Computed values

CdCl2-type NiI2 by RPBE -> volume 40 Å^3/atom
spinel CdFe2O4 [Fd-3m] by r2SCAN+D4 -> volume 12 Å^3/atom
CsCl-type ScCu by vdW-DF2 -> heat of formation -0.4 eV atom⁻¹
HoAu2 [I4/mmm] by r2SCAN0 -> heat of formation -1.0 eV atom⁻¹
LaV2Al20 [#227] by RPBE -> volume 17 Å^3/atom; vs experiment: volume = 16.99 Å³/atom (293 K, diffraction)
tetragonal TlInTe2 by r2SCAN0 -> Debye characteristic temperature 144 K; vs experiment: Debye temperature = 148 K (TlSe type)
wittichenite BiCu3S3 by DFT (LDA) (remark: it relaxed far from the starting structure) -> volume 17 Å^3/atom; vs experiment: volume = 19.26 Å³/atom (diffraction)
rock salt LiBr by r2SCAN+D4 -> heat of formation -1.7 eV atom⁻¹; vs experiment: formation enthalpy = -350.9 kJ/mol, or -1.818 eV/atom (298 K)
hexagonal close-packed Tc by optB88-vdW -> bulk elastic modulus 299 GPa; vs experiment: bulk modulus = 281 GPa (hcp, polycrystal, 298 K)
hexagonal YMnO3 [#185] by BEEF-vdW -> theoretical min. direct gap 0.64 eV; vs experiment: optical gap = 1.28 eV (hexagonal, single crystal, 298 K, absorption edge)
antifluorite Mg2Pb by HSEsol -> G (polycrystalline average) 32.4 GPa, orientation-averaged Young's modulus 78.2 GPa, isotropic Poisson ratio ν 0.207, elastic stiffness constant C11 82.3 GPa, elastic stiffness constant C12 25.5 GPa, elastic stiffness constant C13 25.5 GPa; vs experiment: shear modulus = 28.3 GPa, Young's modulus = 68.2 GPa, Poisson's ratio = 0.21, C11 = 71.7 GPa, C12 = 22.1 GPa
K3CdB5O10 [#14] by PBE+D3 -> volume 14 Å^3/atom; vs experiment: volume = 13.75 Å³/atom (296 K, diffraction)